Within PBE, trigonal CoNiAs2 (P-3m1) is found to have a density of electronic states g(E) within roughly 0.2 eV on either side of the Fermi level of 0.675 states/eV per atom and an average electron speed at the Fermi level of 4.373 10⁵ m/s.
A (010) film of PdIn2 (about 7 Å thick ({100} on the underlying tetragonal axes)) was studied in WC (remark: doubtful), where its density of electronic states g(E) within roughly 0.2 eV on either side of the Fermi level equals 0.350 states/eV per atom.
Within HSEsol, a freestanding sheet of monoclinic Sb4SSe2Te3 (Cm) (1-layer slab) (remark: doubtful) is found to have an ionization potential of 5.18 eV.
the monoclinic CsInTe3 (010) surface (P2_1/c) (thickness t = 6.6 Å) was studied in PBEsol, where its ionization potential equals 4.50 eV.
A Se_P center in zinc-blende GaP (F-43m) (substituted fraction x = 1/16) was studied in LDA, where its substitution energy equals 0.78 eV.
the orthorhombic Sc4InN5 (010) surface (Immm) (thickness t = 6.8 Å) was studied in r²SCAN, where its average nearest-neighbor distance equals 2.221 angstrom, its film thickness t from the outermost nuclear positions equals 4.602 angstrom and its minimum interatomic distance equals 2.184 angstrom.
the orthorhombic Ag3PS4 (100) surface (Pmn2_1) (thickness t = 7.5 Å) was studied in PBE+D3(BJ), where its electron affinity (EA) equals 3.66 eV.
HfCoNiSi2 (I-4m2) was studied in PBE, where its density of electronic states g(E) within roughly 0.2 eV on either side of the Fermi level equals 0.637 states/eV per atom, its near-E_F spin polarization equals 3.80 % and its highest spin moment of any atom equals 0.471 μ_B.
Within PBE+D3(BJ), a Se_S[0] center (site 2 of 2) in rhombohedral Al2SeS (R3m) (32-atom host supercell, chemical potentials taken from the elemental phases) is found to have an E_form of 0.50 eV.
cubic Si4SnGe3 (P-43m) was studied in PET-OMAD-S (machine-learned potential), where its modulus of rigidity (Hill average) equals 41.51 GPa, its E_Hill equals 104.2 GPa, its mixing energy relative to SiSn and SiGe in the F-43m structure equals 23.51 meV atom⁻¹, its polycrystalline Poisson's ratio ν (Hill average) equals 0.255, its empirically estimated Vickers hardness equals 6.268 GPa and its longitudinal sound velocity v_l (polycrystalline) equals 5.528 km s⁻¹.
Within PBEsol, a (110)-oriented slab of GaBi (approximately 9 Å thick) is found to have an electron affinity (EA) of 3.98 eV.
A Sb_Si center in rhombohedral NiSi2 (R-3m) (25% Sb-doped, under -2% (111) epitaxial strain) was studied in PBE, where its density of electronic states g(E) within roughly 0.4 eV on either side of the Fermi level equals 0.378 states/eV per atom.
Within PBEsol, cubic Na6CdBr8 (Fm-3m) is found to have a low-frequency dielectric constant of 6.4.
Within HSE06@PBE, the monoclinic Ag2AlGaAs2I2 (100) surface (C2) (thickness t = 6.1 Å) is found to have a theoretical VBM–CBM gap of 1.80 eV.
Within vdW-DF, a Mg_Li center (next to 1 Bi, 10 Li and 3 Sb) in rhombohedral Li6SbBi (R-3m) (-0.5% biaxial strain in the (0001) plane (cubic {111}), 1 in 24 substituted) (remark: doubtful) is found to have a substitution energy of 1.40 eV.
monoclinic Cu2CdSnO4 (C2/m) was studied in PBEsol, where its volume equals 13.9 Å3/atom.
rhombohedral Hg2STe (R3m) was studied in MACE-MPA-0 (machine-learned potential), where its volume equals 32.2 Å3/atom.
Within PBEsol, the orthorhombic CdHgZnTe3 (100) surface (Imm2) (thickness t = 4.5 Å) is found to have an average nearest-neighbor distance of 2.665 angstrom, a film thickness t from the outermost nuclear positions of 2.914 angstrom and a minimum interatomic distance of 2.566 angstrom.
Within PBEsol, monoclinic Mg3ZnCd2Te6 (Cm) is found to have a CBM effective mass of 0.11 m₀.
The (100) surface of orthorhombic NiGe (Pnma) (8.0 Å film) was studied in PET-OMat-S (machine-learned potential), where its surface energy equals 1.63 J m⁻².
Sc3InAl2N6 (C2) was studied in LDA, where its theoretical widest gap in the density of states around E_F equals 1.183 eV and its theoretical E_LUMO − E_HOMO equals 1.183 eV.
Within PBEsol, orthorhombic ZrTiO4 (Pmn2_1) is found to have a volume of 18.8 Å3/atom.
Within PBE, the cubic ZnTe (110) surface (F-43m) (thickness t = 4.4 Å) is found to have an ionization potential of 5.40 eV. Experimentally, it has an ionisation energy of 5.76 eV ((110) face).
A freestanding sheet of brucite-type H2CoO2 (2L) was studied in rev-vdW-DF2 (remark: doubtful: the average over energy may be far from the value at the Fermi level itself, and can even change the other way), where its density of electronic states g(E) within roughly 0.2 eV on either side of the Fermi level equals 0.883 states/eV per atom.